formula & space group & expt. & theory & cell volume per atom [Å^3/atom] \\
\hline
AlReO4 & C2/m & - & r2SCAN & 9.7 \\
Li3Lu(BO3)2 & P-3, #147 & - & HSE06 & 10.1 \\
KLiBe2F6 & I41/a, #88 & - & r2SCAN+rVV10 & 12.8 \\
KCaF3 & Cmcm, #63 & - & r2SCAN & 16.2 \\
CsLuMgS3 & Cmcm, #63 & - & r2SCAN & 27.7 \\
Tl2Ni2Te3 & I4/mmm, #139 & - & r2SCAN+rVV10 & 25.7 \\
ScRh3C & Pm-3m & - & r2SCAN & 13.5 \\
Li5Ir2AlSi2 & R-3m, #166 & - & r2SCAN & 14.3 \\
Na3Cu3O2S & R-3m & - & r2SCAN & 16.1 \\
GdMn2B6 & Immm, #71 & - & r2SCAN & 9.2 \\
CsTl3I4 & Pm-3m, #221 & - & r2SCAN+rVV10 & 45.7 \\
CuPt2S4 & P2/m, #10 & - & r2SCAN & 17.9 \\
NO2ClF2 & P1, #1 & - & r2SCAN+D4 & 16.4 \\
Mn3CuAu & P4/nmm & - & r2SCAN & 14.6 \\
YRuB2 & Pnma, #62 & - & r2SCAN & 12.4 \\
CaPt2Ga2 & I4/mmm, #139 & - & r2SCAN & 19.0 \\
NaMn2SbSe & P4mm, #99 & - & r2SCAN & 26.7 \\
KMg3In2 & P6/mmm & - & r2SCAN & 28.5 \\
NaBiTi2O6 & P1, #1 & - & r2SCAN & 11.8 \\
CuZnTeI & P3m1, #156 & - & HSE06 & 28.9 \\
Sr3Pt2Bi2I & P63/mmc, #194 & - & r2SCAN+rVV10 & 31.2 \\
ZrZnGaAl & I4/mmm, #139 & - & r2SCAN & 17.0 \\
Cu2ZnSnS4 & I-4 & volume 20.02 Å³/atom (293 K, diffraction) & r2SCAN & 19.8 \\
BaPd2BiSb & P4/nmm, #129 & - & r2SCAN & 25.5 \\